monoclinic Nb6C5: theory against experiment

Volume. Calculations give 11.89 Å³/atom with HISS+SOC, 12.32 Å³/atom with MACE-MPA-0 (machine-learned potential), 12.24 Å³/atom with DFT-PBE, 12 Å³/atom with hybrid DFT (HSE06), 11.89 Å³/atom with SG4, 12.43 Å³/atom with PET-OMat-S (machine-learned potential), 11.78 Å³/atom with DFT (LDA), 12.15 Å³/atom with r2SCAN+rVV10, 12.13 Å³/atom with vdW-DF3-opt2, 12.43 Å³/atom with SevenNet-l3i5 (machine-learned potential), 11.96 Å³/atom with PET-OMAD-S (machine-learned potential), 12.22 Å³/atom with DFT (r2SCAN), 11.94 Å³/atom with DFT-PBEsol and 12.22 Å³/atom with r2SCAN+SOC. In the lab it is 12.00 Å³/atom (diffraction).